[HSE06@PBE] wurtzite CdSe (P63mc): calculated band gap = 1.37 eV [experiment: band gap = 1.7 eV (300 K)]
[PBEsol0] TiO2 (P3221), -0.75% biaxial strain in the (0001) plane: calculated band gap = 5.79 eV [experiment: TiO2 (TiO2(B)): band gap = 3.0 eV (n-type)]
[GGA-PBEsol] CrAu4 (I4/m), -0.5% uniaxial strain along [100]: calculated band gap = 0.00 eV
[r²SCAN+rVV10] C (Fd-3m): calculated band gap = 4.28 eV [experiment: band gap = 5.47 eV (diamond II)]
[GGA-PBEsol] Ba2F6OTi (Cc, monoclinic), -1.5% uniaxial strain along [010]: calculated band gap = 3.98 eV
[rev-vdW-DF2] AuCu I, +1% biaxial strain in the (001) plane: calculated band gap = 0.00 eV
[HSE06@PBE] Ba2HfO6Zr (Fm-3m, cubic): calculated band gap = 5.20 eV
[HSE06@PBE] wurtzite GaN (P63mc), +0.8% biaxial strain in the (10-10) plane: calculated band gap = 2.77 eV [experiment: unstrained GaN (2H, P63mc): band gap = 3.39 eV (direct)]
[GGA-PBE] Al2InO6Sc (P-3m1, trigonal), -1% uniaxial strain along [11-20]: calculated band gap = 3.01 eV
[GGA-PBEsol] Pb2TiSnO6 (I4mm), +0.8% biaxial strain in the (001) plane: calculated band gap = 2.41 eV
[HSE06@PBE] WMo3Te8 (Pmm2), +1.6% biaxial strain in the (010) plane, other dimensions held: calculated band gap = 1.09 eV
[DFT-LDA] cubic BaZrO3 (Pm-3m), +0.75% biaxial strain in the (001) plane: calculated band gap = 3.05 eV [experiment: unstrained BaZrO3 (cubic perovskite, Pm-3m): band gap = 5.3 eV]
[PBE0] MgGeZnO3 (P3m1): calculated band gap = 2.33 eV
[HSE06@PBE] InO9P3 (Cc, monoclinic), -1.5% biaxial strain in the (001) plane: calculated band gap = 6.73 eV [experiment: unstrained InO9P3 (phase not stated): band gap = 5.6 eV]
[PBEsol+D3] ordered AlSe0.5S0.5 (P3m1, trigonal): calculated band gap = 1.17 eV
[DFT-LDA] SiGe (Pmma): calculated band gap = 0.27 eV [experiment: Si0.5Ge0.5 (alloy, amorphous): optical gap = 1.43 eV (film, hydrogenated a-Si,Ge:H, about 50 at.% Ge, magnetron sputtered, Tauc plot)]
[GGA-PBE] ordered In0.5Al0.5N (P3m1, trigonal), +2% biaxial strain in the (0001) plane, other dimensions held: calculated band gap = 0.86 eV [experiment: In0.5Al0.5N (alloy, wurtzite, P63mc): optical gap = 2.56 eV (film, sputtered on sapphire, degenerate n-type 10^20-10^21 cm-3, Burstein-Moss shifted)]
[r²SCAN] Ge2O6Ti (C222, orthorhombic), on the lattice of SnGe2O6: calculated band gap = 4.44 eV
[GGA-PBE] HfSi2Ta (Pmmn, orthorhombic), on the lattice of ZrHfSi2: calculated band gap = 0.00 eV
[GGA-PBE] monoclinic GaAlO3 (C2/m), -1.6% uniaxial strain along [100]: calculated band gap = 3.46 eV [experiment: GaAlO3 (alloy, R-3c): band gap = 6.45 eV (film, XPS energy-loss onset)]
[r²SCAN] Al2O5Zn2 (P63/mmc, hexagonal): calculated band gap = 2.53 eV
[GGA-PBEsol] AlBiO3 (I4/mcm, tetragonal): calculated band gap = 1.51 eV
[r²SCAN] CoMnNiPd (Pmmm, orthorhombic), -1% biaxial strain in the (100) plane: calculated band gap = 0.00 eV
[HSE03] In8SSeTe6 (Cmm2, orthorhombic), at 2 GPa (remark: doubtful: the step to a band edge, which was taken from another method's bands, may not hold here): calculated band gap = 0.00 eV
[GGA-PBEsol] GeV3 (Pm-3m, cubic), on the lattice of Nb3Ge: calculated band gap = 0.00 eV [experiment: unstrained GeV3 (Pm-3n): band gap = 0 eV (a metal, no gap)]
[HSE06@PBE] Li2NbO6Ta (P4/m, tetragonal): calculated band gap = 3.92 eV
[DFT-LDA] orthorhombic BaBr2 (Pnma): calculated band gap = 4.02 eV
[r²SCAN] BrCoS, nanosheet: calculated band gap = 0.18 eV
[RPBE] Mn2O7P2 (P21/c, monoclinic), +1.6% biaxial strain in the (001) plane, other dimensions held (remark: not the ground state): calculated band gap = 2.12 eV
[GGA-PBE] NbTiV2Si4 (Pmmm), +1% biaxial strain in the (010) plane: calculated band gap = 0.00 eV
[PBE0@PBE] BrHfN, nanosheet, +2% biaxial strain in its plane: calculated band gap = 3.78 eV
[HSE06@PBE] F4K2OTe (Cmcm, orthorhombic), at 10 GPa: calculated band gap = 6.19 eV